Crystal & Symmetry & Theory & Volume per atom [Å3/atom] & experiment \\
\hline
cubic CsSnCl3 & Pm-3m & vdW-DF2 & 37 & volume 33.35 Å³/atom (diffraction) \\
β-pyrochlore CsOs2O6 & - & optB86b-vdW & 15 & - \\
cubic Laves phase GdRh2 & - & vdW-DF-cx & 17 & - \\
rutile TiO2 & P42/mnm & vdW-DF2 & 11 & volume 10.39 Å³/atom (300 K, diffraction) \\
RbAuCl4 & C2/c & HSE06 & 32 & volume 29.33 Å³/atom (diffraction) \\
K2Si4O9 & P63/m & MACE-MPA-0 (a learned potential that was trained on PBE), at its own relaxed structure and not DFT's & 12 & volume 12.00 Å³/atom (diffraction) \\
columbite NiNb2O6 & - & B3LYP & 11 & volume 11.16 Å³/atom (diffraction) \\
RbTbSe2 & R-3m & PBE & 31 & volume 30.37 Å³/atom (153 K, diffraction) \\
corundum-type Co4Nb2O9 & - & PBE0 & 11 & volume 10.93 Å³/atom (297 K, diffraction) \\
2-MnP4 & - & revPBE & 15 & volume 14.61 Å³/atom (diffraction) \\
Bi3O4Cl & C2/c & vdW-DF2 & 21 & volume 18.66 Å³/atom (293 K, diffraction) \\
MAX-phase V2GeC & - & LDA & 11 & - \\
MnGa4 & Im-3m & LDA & 16 & - \\
NaClO3 & P213 & optB88-vdW & 14 & volume 14.18 Å³/atom (diffraction) \\
C14 HfMn2 & - & r²SCAN0 & 19 & volume 14.79 Å³/atom (diffraction) \\
Ag3VO4 & C2/c & HSE06+D3 & 14 & volume 14.55 Å³/atom (153 K, diffraction) \\
Na2Be4(B2O5)(BO3)2 & P1 & vdW-DF-cx & 10 & - \\
GdRh2Si2 & I4/mmm & revPBE & 17 & - \\
pyrochlore Y2Ti2O7 & - & HSE06 & 12 & volume 11.70 Å³/atom (293 K, diffraction) \\
LiSrAl3N4 & P-1 & r²SCAN & 11 & - \\
Na2CdGe2S6 & Cc & r²SCAN & 24 & volume 23.99 Å³/atom (296 K, diffraction) \\
tetragonal PbTiO3 & P4mm & vdW-DF-cx & 12 & volume 12.66 Å³/atom (90 K, diffraction) \\
MnPS3 & C2/m & vdW-DF3-opt2 & 20 & - \\
kotoite (Mg3(BO3)2) & - & revPBE & 10 & volume 9.29 Å³/atom (diffraction) \\